Task: estimate the DFT-LDA result for Si substituting for Ga (next to 1 As and 3 P) in CuPt-ordered Ga2PAs (space group R3m) (7.14% Si).
Answer: theoretical max. energy gap near E_F 0.793 eV and theoretical E_LUMO − E_HOMO 0.000 eV
As measured, undoped GaP0.5As0.5 (alloy, F-43m) has a band gap of 2.05 eV.

Q: What does hybrid DFT (HSE06) give for an atomically thin sheet of GeIBr?
A: The valence band maximum below the vacuum level is 6.36 eV.

Q: What does GFN1-xTB (tight binding) give for GaAl5As3P3 (space group Pmm2)?
A: The bulk modulus B is 68 GPa.

Q: What does PBE+D3(BJ) give for an atomically thin sheet of MoVS4 (space group Pmma) (1 layer)?
A: The average nearest-neighbor distance ⟨d_NN⟩ is 2.357 angstrom, the out-of-plane distance between the outermost atoms is 3.070 angstrom, the length of lattice vector a is 3.149 angstrom and the b is 5.469 angstrom.

Q: What does SevenNet-l3i5+D3(BJ) (machine-learned potential) give for cubic BaTiO3 (space group Pm-3m)?
A: The atomic volume is 12.9 Å³/atom.
Experimentally, BaTiO3 (Pm-3m) has a volume of 12.89 Å³/atom (diffraction).

Task: estimate the DFT (r2SCAN) result for the (11-20) surface of NiFe (space group P-6m2) (7.4 Å film) (remark: doubtful: it includes the strain energy of another functional's geometry).
Answer: surface energy per unit area 2.22 J/m²

Task: estimate the DFT (r2SCAN) result for Ge2BiSbTe5 (space group Cm).
Answer: atomic volume 32.8 Å³/atom

Task: estimate the DFT (PBE) result for the (10-10) surface of Hf2ZrCN2 (space group P-3m1) (8.4 Å film).
Answer: work function φ 3.78 eV

Q: What does DFT (r2SCAN) give for Ge_i⁰ in GeSi5 (space group Imm2) (30-atom cell, Ge-rich)?
A: The E_form is 4.52 eV.

Task: estimate the DFT (PBEsol) result for Pt substituting for Os in orthorhombic OsB2 (space group Pmmn) (1 in 8).
Answer: length of lattice vector a 2.884 angstrom, b 4.696 angstrom, c-axis lattice parameter 4.070 angstrom, average distance from the dopant site to its 8 nearest neighbors 2.239 angstrom and ΔV_atom/V_atom 1.022 %

Task: estimate the DFT (PBE) result for the (311) surface of fcc Au (6.2 Å film).
Answer: N(E) within ~0.2 eV of E_F 0.315 states/eV per atom

Q: What does rev-vdW-DF2 give for an atomically thin sheet of Si3H (space group P-3m1) (2 layers)?
A: The out-of-plane distance between the outermost atoms is 21.51 angstrom and the mean spacing of neighbouring layers is 11.39 angstrom.

Task: estimate the DFT (PBE) result for the (11-20) surface of ordered Mg0.5Zn0.5O (space group P3m1) (4.9 Å film).
Answer: surface energy per unit area 1.14 J/m²

Task: estimate the SevenNet-0+D3(BJ) (machine-learned potential) result for Ti2N2FBr (space group Pmm2).
Answer: formation energy per atom -1.89 eV per atom

Q: What does DFT (r2SCAN) give for a neutral As vacancy (site 1 of 2) in Sn4As3 (space group R-3m) (28-atom cell)?
A: The mean radial displacement of the defect's first coordination shell (positive outward) is -0.040 angstrom and the maximum change in position of a host atom is 0.103 angstrom.

Task: estimate the DFT (PBE) result for the (110) surface of fluorite-type CoSi2 (space group Fm-3m) (9.4 Å film).
Answer: N(E) within ~0.2 eV of E_F 0.559 states/eV per atom

Task: estimate the DFT-LDA result for an atomically thin sheet of ordered InTe0.5Se0.25S0.25 (space group Cm) (2 layers) (remark: doubtful).
Answer: electron affinity (EA) 4.42 eV

Q: What does HSE06@PBE give for the (110) surface of ZnO (space group P42/mnm) (9.8 Å film)?
A: The theoretical energy gap is 2.82 eV.
In the lab, bulk ZnO (P63mc) shows a band gap of 3.3 eV (298 K).

Task: estimate the DFT (PBEsol) result for V_Ta⁰ in TaMoSSe3 (space group P3m1) (24-atom cell, from the pure elements) (remark: doubtful: it includes the strain energy of another functional's geometry).
Answer: E_form 3.76 eV

Task: estimate the DFT (PBEsol) result for a neutral In vacancy (site 4 of 4) in In7As6Sb (space group I-4m2) (28-atom cell) (remark: doubtful).
Answer: cell spin magnetic moment 0.087 Bohr magnetons and maximum local spin moment 0.010 Bohr magnetons

Task: estimate the DFT (PBE) result for Hf4CN (space group Cmmm).
Answer: atomic volume 16.0 Å³/atom

Q: What does PBE+D3(BJ) give for an atomically thin sheet of 2H-SnS2 (4 layers)?
A: The valence band maximum below the vacuum level is 6.63 eV.
When SnS2 (P-3m1) is measured, the ionisation energy is 6.44 eV (single crystal, 300 K, slight surface contamination, possible band bending, XPS).

Task: estimate the PET-MAD-S 1.6+D3(BJ) (machine-learned potential) result for the (100) surface of ordered Sc0.8In0.2N (space group C2/m) (4.6 Å film).
Answer: surface energy per unit area 3.92 J/m²

Q: What does DFT (PBEsol) give for the (100) surface of IrNiGe2 (space group Pmn21) (7.2 Å film)?
A: The N(E) within ~0.4 eV of E_F is 0.569 states/eV per atom.

Task: estimate the DFT-LDA result for Zn substituting for Ni (site 2 of 2) in CoNi3Si8 (space group Pmmm) (1 in 6).
Answer: length of lattice vector a 3.833 angstrom, b 5.380 angstrom, c-axis lattice parameter 7.602 angstrom, average distance from the dopant site to its 8 nearest neighbors 2.437 angstrom and ΔV_atom/V_atom 3.749 %

Q: What does LAK give for ordered Ga0.75Al0.25As (space group Amm2)?
A: The theoretical max. energy gap near E_F is 1.337 eV and the theoretical E_LUMO − E_HOMO is 1.337 eV.
In experiments on Ga0.75Al0.25As (alloy, F-43m), the band gap is 1.81 eV (film, 300 K, direct, reflectivity).

Q: What does DFT-LDA give for a sheet of BiSbTe3 (space group R3m) (3 layers)?
A: The hole eff. mass (directional harmonic avg.) is 0.463 m_0.

Q: What does AM05 give for Sb_Si (next to 4 Sn) in ordered Si0.5Sn0.25Ge0.25 (space group Pmm2) (1 in 12) (remark: doubtful: it includes the strain energy of another functional's geometry)?
A: The substitution energy is 0.44 eV.

Task: estimate the DFT (PBEsol) result for RuNiAl4 (space group R-3m).
Answer: length of lattice vector a 4.028 angstrom and c-axis lattice parameter 20.13 angstrom

Task: estimate the PET-OMat-S (machine-learned potential) result for MgAl3Si8 (space group R-3m).
Answer: elastic stiffness constant C44 22.91 GPa, Γ-point frequency of the computational cell's topmost phonon branch 403.0 cm⁻¹, enthalpy of mixing ΔH_mix from the R-3m end members MgSi2 and AlSi2 16.66 meV per atom, polycrystalline Poisson's ratio ν (Hill average) 0.313, longitudinal wave velocity of the polycrystalline aggregate 6.514 km s⁻¹ and S-wave velocity of the polycrystalline material 3.401 km s⁻¹

Task: estimate the HSE06@PBE result for V_Ge⁰ in GeSi2O6 (space group C2) (36-atom cell).
Answer: theoretical max. energy gap near E_F 3.418 eV, theoretical E_LUMO − E_HOMO 1.268 eV, cell spin magnetic moment 4 Bohr magnetons and maximum local spin moment 0.549 Bohr magnetons

Q: What does vdW-DF-cx give for MoReS2Te2 (space group Cm)?
A: The theoretical energy gap is 0.00 eV.